First-principles data

When zinc-blende MgSe in F-43m is calculated with PBE, the calculated lowest direct bandgap is 2.662 eV. When it is measured, the band gap is 4.0 eV (zincblende).
We ran WC on α-quartz silicon dioxide (0001) (9.1 Å thick) and found that its calculated lowest direct bandgap is 3.840 eV. As measured, bulk SiO2 (P42/mnm) has an optical gap of 8.75 eV (single crystal, 290 K, optical absorption threshold).